Computed values

KTaO3 (Pm-3m) by HSE06+BSE => refractive index at λ = 589 nm from the Bethe–Salpeter equation 2.372 [observed: refractive index 2.24 (cubic perovskite, single crystal, paraelectric phase)]
SnSiC3 (R-3m), with the lattice vectors of GeSiC3 by r2SCAN+rVV10 => density of states N(E) averaged over approximately E_F ± 0.2 eV 0.109 states/eV per atom
LuAlCO (P63mc) by DFT (PBEsol) => double refraction (n_e − n_o) -0.415
NiAg (R-3m) by PBEsol+DMFT => calculated band gap 0.00 eV
LaAuO2 (R-3m), +1% biaxial strain in the (0001) plane by MACE-MPA-0 (machine-learned potential) => strain energy E_s 1.696 meV per atom, half-trace of the in-plane stress tensor (compression negative) 1.372 GPa
Be3Hg2ZnTe6 (P3m1) by DFT (PBEsol) => E_f -0.21 eV/atom
Zr3STe5 (P3m1) by vdW-DF => density of states N(E) averaged over approximately E_F ± 0.2 eV 0.239 states/eV per atom
wurtzite boron nitride, under uniaxial strain of -4.5% in the [11-20] direction, other dimensions fixed by hybrid DFT (HSE06) => calculated smallest direct gap 9.551 eV [observed: BN (hexagonal (layered), P63/mmc): smallest direct gap 6.42 eV (film, 300 K, photocurrent excitation spectroscopy)]
CsKCa2Sb2 (P4mm) by optB88-vdW => V/N 41.3 Å3/atom
orthorhombic bismuth metasilicate (Cmc21), strained +1.2% in shear between [001] and [010] by DFT (r2SCAN) => frequency of the lowest Γ-point optical mode (negative values denote imaginary frequencies) 55.84 cm-1, average high-frequency dielectric constant 4.550, directionally averaged long-wavelength refractive index 2.133
RbYS2 (R-3m), at a pressure of 0.5 GPa by DFT (LDA) => V/N 25.4 Å3/atom [observed: RbYS2 (R-3m) at ambient pressure: volume 26.95 Å³/atom (302 K, diffraction)]
SnV3C2Ge2 (Pmm2) by optB88-vdW => density of states N(E) averaged over approximately E_F ± 0.2 eV 0.841 states/eV per atom, spin polarization P close to the Fermi level 2.70 %, max. atomic spin moment m_s 1.013 μB